Compound; Space group; System; Functional; Remark; Result; experiment
Pd5Ge7; I4mm; -; PBEsol; -; "elastic stiffness coefficient c33 168.2 GPa; elastic stiffness coefficient c44 25.38 GPa; Poisson's ratio (Hill) 0.374; polycrystalline longitudinal elastic wave velocity v_l 4.511 km s⁻¹; transverse wave speed c_T in a polycrystalline solid 2.025 km s⁻¹; Debye temperature derived from elastic moduli 264.1 K"; -
Al2PBi; I-42d; -; PBEsol; -; electron effective mass 0.32 mₑ; -
cubic perovskite NbBaO₃; -; 5 GPa; r2SCAN; without LO-TO splitting; ω_max(Γ) 560 1/cm; -
In₆CdZn₂Y₃; C2/m; -; r2SCAN+D3(BJ)-ATM; -; DOS near E_F (about ±0.4 eV) 0.326 states/eV per atom; -
gamma-gallium(II) selenide; R3m; under +4.5% shear between [11-20] and [1-100]; evGW@r2SCAN; -; calculated lowest direct bandgap 2.457 eV; unstrained GaSe (R3m): band gap 2.1 eV (Photoluminescence)
FeRuO₃; Amm2; -; PBEsol; not the ground state; "DOS near E_F (about ±0.2 eV) 0.749 states/eV per atom; spin polarization P close to the Fermi level 5.57 %; modulus of rigidity (Hill average) 39.93 GPa; Young's modulus (Voigt–Reuss–Hill average) 109.3 GPa; max. atomic spin moment m_s 2.998 μ_B; Poisson's ratio (Hill) 0.368"; -
ordered ScGa₀.₅Al₁.₅; R-3m; -; HSE06; -; enthalpy of formation -0.6 eV/atom; -
SiO₂ (silicon dioxide); C222₁; under +2.4% shear between [100] and [010]; HSE06+BSE; -; "electron–hole binding energy of the lowest direct excitonic state 1.292 eV; refractive index at 589 nm including excitonic effects 1.542"; "unstrained SiO2 (quartz, P3121): refractive index 1.5418 (at 656.3 nm, 293 K); unstrained SiO2 (α-quartz, P3121): exciton binding energy 0.6 eV (single crystal, approximate, absorption edge minus first exciton peak)"
C4F12P2; P-1; -; LDA; doubtful; m_h* (harmonic average over directions) 3.065 mₑ; -
ordered Mg₀.₂Hg₀.₈Se; I-4m2; -; PBEsol; -; "elastic stiffness coefficient c44 21.28 GPa; Poisson's ratio (Hill) 0.371; polycrystalline longitudinal elastic wave velocity v_l 3.106 km s⁻¹; transverse wave speed c_T in a polycrystalline solid 1.405 km s⁻¹; Debye temperature derived from elastic moduli 154.8 K"; -
In₂Ga₃N₃Bi₂; R3m; -; r2SCAN; -; calculated band gap 0.0 eV; -
Zr₂Hf₂CN₃; P3m1; -; HSE06; -; DOS near E_F (about ±0.2 eV) 0.204 states/eV per atom; -